Within HSE06, Ruddlesden–Popper Sr<sub>3</sub>Ti<sub>2</sub>O<sub>7</sub> is found to have a computed minimum direct band gap of 3.735 eV.
Within HSE06, silver gallium selenide [P4<sub>2</sub>/m, tetragonal] is found to have a computed minimum direct band gap of 3.663 eV, a shear modulus (VRH average) of 3.82 GPa, a VRH Young's modulus of 9.38 GPa, a stiffness matrix element C11 of 12.29 GPa, a stiffness matrix element C12 of -3.41 GPa and a stiffness matrix element C13 of 1.85 GPa. In the lab, AgGaSe2 (I-42d) shows a band gap of 1.7 eV (optical absorption edge).
K<sub>4</sub>Na<sub>2</sub>SbBi [P-6m2, hexagonal] (uniaxial [1-100] strain of -3.6%) was studied in HSE06, where its computed minimum direct band gap equals 0.545 eV, its energy relative to the unstrained structure equals 4.069 meV per atom and its uniaxial stress σ (positive in tension) equals -1.151 GPa.
C<sub>4</sub>H<sub>6</sub>O<sub>2</sub> [P2<sub>1</sub>/c, monoclinic] was studied in RS-DDH, where its computed minimum direct band gap equals 9.357 eV.
Within PBEsol, Cd<sub>2</sub>Zn<sub>4</sub>STe<sub>2</sub>Se<sub>3</sub> [Cm, monoclinic] ((001) in-plane biaxial strain of -3%, no out-of-plane cell relaxation) is found to have a computed minimum direct band gap of 0.918 eV.
LaLuAl2O6 [P-3m1] was studied in PBEsol+SOC, where its computed minimum direct band gap equals 3.553 eV.
BaSiV<sub>2</sub>O<sub>8</sub> [P-3m1, trigonal] was studied in r2SCAN, where its computed minimum direct band gap equals 3.293 eV.
Within r²SCANh, Mg2CdHgSeTe3 [Pm] is found to have a computed minimum direct band gap of 1.924 eV.
Li<sub>2</sub>HAsS<sub>4</sub> [P1, triclinic] was studied in GAM, where its computed minimum direct band gap equals 2.212 eV.
Ca<sub>3</sub>Ga<sub>2</sub>O<sub>6</sub> [I4/mmm, tetragonal] (uniaxial [100] strain of -2%) was studied in HSE06, where its computed minimum direct band gap equals 4.079 eV and its median optical transition energy E<sub>med</sub> equals 10.38 eV.
Pb2Cd2SSe3 [Cm] (at 1.5 GPa) was studied in HSE06, where its computed minimum direct band gap equals 1.379 eV.
Within HSE06, SrCaZn<sub>4</sub>Al<sub>4</sub>N<sub>8</sub> [P1, triclinic] is found to have a computed minimum direct band gap of 3.238 eV.
Within HSE06, K<sub>2</sub>TeBr<sub>4</sub>I<sub>2</sub> [C2/m, monoclinic] ((010) in-plane biaxial strain of -3%, no out-of-plane cell relaxation) is found to have a computed minimum direct band gap of 2.686 eV, a direction-averaged hole mass m<sub>h</sub> (harmonic mean) of 1.111 m0, an energy relative to the unstrained structure of 4.293 meV per atom and an avg. in-plane stress (+ = tension) of -0.704 GPa.
ScAg<sub>3</sub>As<sub>2</sub>O<sub>8</sub> [C2/m, monoclinic] ((100) in-plane biaxial strain of +2.4%, no out-of-plane cell relaxation) was studied in DD-PBE0, where its computed minimum direct band gap equals 3.372 eV.
Within HSE06, α-cristobalite germanium dioxide (+2.4% equibiaxial strain in (100)) is found to have a computed minimum direct band gap of 5.524 eV, a direction-averaged hole mass m<sub>h</sub> (harmonic mean) of 2.812 m0, an energy relative to the unstrained structure of 2.365 meV per atom and an avg. in-plane stress (+ = tension) of 1.157 GPa. Measurements on unstrained GeO2 (rutile, P42/mnm) find an optical gap of 5.35 eV (direct-allowed transition).
C24H22N2O4 [P-1] was studied in DD-r²SCANH, where its computed minimum direct band gap equals 3.965 eV.
silver arsenate [R3c, rhombohedral] (uniaxial [11-20] strain of +0.5%) was studied in HSE06, where its computed minimum direct band gap equals 1.420 eV. In experiments on Ag3AsO4 (P-43n), the optical gap is 1.55 eV (from a Tauc plot for direct transitions, at an unstated temperature, by diffuse reflectance, on a powder).
Sr<sub>3</sub>PbO<sub>4</sub> [Pm-3m, cubic] was studied in HSE06, where its computed minimum direct band gap equals 2.178 eV and its direction-averaged hole mass m<sub>h</sub> (harmonic mean) equals 0.176 m0.
YGaH<sub>6</sub> [Fm-3m, cubic] was studied in AM05, where its computed minimum direct band gap equals 2.705 eV.
Within HSE06+D3(BJ), InS [P63/mmc] is found to have a computed minimum direct band gap of 1.640 eV and a direction-averaged hole mass m<sub>h</sub> (harmonic mean) of 0.359 m0. Measurements on InS (β, orthorhombic) find a smallest direct gap of 2.58 eV.
CsRbMg<sub>2</sub>SbP [P-3m1, trigonal] was studied in HSE06, where its computed minimum direct band gap equals 1.155 eV.
Within HSE06, Mg<sub>2</sub>SnSiAs<sub>4</sub> [I-4, tetragonal] (-1% equibiaxial strain in (100)) is found to have a computed minimum direct band gap of 1.953 eV, a median optical transition energy E<sub>med</sub> of 4.809 eV, an energy relative to the unstrained structure of 1.363 meV per atom and an avg. in-plane stress (+ = tension) of -0.858 GPa.
Ga<sub>3</sub>Al<sub>2</sub>P<sub>4</sub>As [R3m, rhombohedral] (+0.5% equibiaxial strain in (0001)) was studied in HSE06, where its computed minimum direct band gap equals 2.354 eV.
Within GW (G0W0@PBEsol), RbHg<sub>2</sub>GaTe<sub>4</sub> [I222, orthorhombic] (lattice fixed to that of RbHg<sub>2</sub>InTe<sub>4</sub>) is found to have a computed minimum direct band gap of 2.014 eV.